Computed values

* D022 NbPd3 (space group I4/mmm), (110)-plane biaxial strain: -1.5%: r2SCAN+SOC volume 15.0 Å³/atom [experimental value: unstrained NbPd3 (I4/mmm): volume = 14.90 Å³/atom (diffraction)]
* Pb4SSe2Te (space group P4/mmm), (001)-plane biaxial strain: -1%: DFT (PBEsol) computed band gap 0.00 eV
* CsRbThSnS4 (space group P2/m): r2SCAN meta-GGA volume 30.8 Å³/atom
* Al3P2N (space group I-4m2): WC formation energy -0.67 eV/atom